Q: What does BLYP give for NbVBr6 (space group I4/mmm)?
A: The mean density of states in a window of roughly ±0.4 eV centred on E_F is 0.743 states/eV per atom and the largest atomic spin magnetic moment is 2.555 μB.

Task: estimate the r²SCAN+D3(BJ)-ATM result for Li2YScSe4 (space group P2/m).
Answer: total (electronic + ionic) dielectric constant 20

Task: estimate the PET-MAD-S 1.6 (machine-learned potential) result for Zr3CuAl3Si2 (space group P-62m).
Answer: bulk modulus B 123 GPa

Q: What does WC give for SnGe5Se5Te (space group P3m1) (remark: doubtful: the gap is so narrow that the bands may be inverted)?
A: The direction-averaged hole mass m_h (harmonic mean) is 0.392 m_0.

Q: What does r2SCAN give for BaSrTaNbO7 (space group P1)?
A: The mean interatomic distance between barium and its 6 nearest neighbouring atoms is 2.639 angstrom.

Task: estimate the MS2 result for ZrWAg (space group P4/nmm) (remark: doubtful: it relaxed to a cell whose proportions differ from the given one's by over 8%).
Answer: volume per atom 18 Å³ per atom

Task: estimate the PET-MAD-S 1.6 (machine-learned potential) result for LiCaYF6 (space group P3).
Answer: E_form -4.1 eV per atom

Q: What does PBEsol+DMFT give for V3Se (space group Pm-3n) (constrained to the Nb3Se lattice)?
A: The largest screened d-shell local moment in the paramagnetic phase is 0.379 μB, the largest instantaneous d-electron local moment is 2.061 μB and the quasiparticle mass enhancement factor m*/m_b is 1.465.

Task: estimate the PBEsol result for ordered BeZn1.5Cd0.5Te3 (space group P1).
Answer: E_form -0.4 eV per atom

Task: estimate the PBEsol result for Ba4ZnBi5 (space group C2/m).
Answer: E_form -0.7 eV per atom

Q: What does r2SCAN give for MgNaAgSnS4 (space group I-4) (uniaxial strain ∥ [001]: +1.6%)?
A: The E_strain is 0.362 meV per atom and the uniaxial stress (+ tensile, − compressive) is 0.302 GPa.

Q: What does LDA give for BaLa2Ru (space group R3m) (remark: doubtful)?
A: The ⟨v_F⟩ is 2.578 10⁵ m/s.

Task: estimate the PBEsol result for cubic BAs (uniaxial strain ∥ [001]: +2%) (remark: without LO-TO splitting).
Answer: highest Γ-point phonon frequency 684 cm^-1
Experiment gives unstrained BAs (zinc blende, F-43m) a highest zone-centre phonon of 698 cm⁻¹ (single crystal, 294 K, Raman spectroscopy).

Task: estimate the SCAN+rVV10 result for V6Mo3MnCr2 (space group Cmmm) (uniaxial strain ∥ [010]: +2.4%).
Answer: mean density of states in a window of roughly ±0.4 eV centred on E_F 0.749 states/eV per atom

Task: estimate the r2SCAN result for ceria (CeO2) (space group Fm-3m) (under biaxial strain of -4.5% in the (110) plane, other dimensions fixed) (remark: without LO-TO splitting).
Answer: highest Γ-point phonon frequency 524 cm^-1
Measurements on unstrained CeO2 (fluorite, Fm-3m) find a highest zone-centre phonon of 465 cm⁻¹.

Task: estimate the r²SCAN+SOC result for LiSr4B3N6 (space group Im-3m).
Answer: volume per atom 15 Å³ per atom
In experiments on it, the volume is 14.80 Å³/atom (diffraction).

Task: estimate the BEEF-vdW result for Y2Si2S7 (space group C2/m).
Answer: lowest zone-center optical phonon frequency (negative if imaginary) -161.0 cm^-1

Q: What does r2SCAN give for YNi4Si (space group Cmmm) (constrained to the YNi4Al lattice)?
A: The room-temperature resistivity is 17 μΩ-cm.

Task: estimate the HISS result for In4NP3 (space group Cm).
Answer: computed lowest direct bandgap 0.385 eV

Q: What does r2SCAN give for Pb4CdTe3Se2 (space group C2/m) (remark: doubtful: the cell and its end members may not have kept one structure)?
A: The formation energy referenced to the I4/m phases of Pb4CdTe5 and Pb4CdSe5 is 17.90 meV per atom.

Task: estimate the PBEsol result for ordered YP0.75Sb0.25 (space group Cmmm) (remark: without LO-TO splitting).
Answer: highest Γ-point phonon frequency 296 cm^-1

Task: estimate the r²SCAN+rVV10 result for MnCuF6 (space group R-3) (on the lattice of MnAgF6).
Answer: computed energy gap 0.0 eV

Q: What does OFR2 give for ordered Zr0.5Ti2.5Sn (space group I4/mmm)?
A: The E_form is -0.3 eV per atom.

Task: estimate the PBEsol result for NbN (space group I4_1md) ((001)-plane biaxial strain: +1.2%) (remark: doubtful).
Answer: one-third of the trace of the high-frequency dielectric tensor 25.98 and static refractive index n(0) averaged over directions 5.097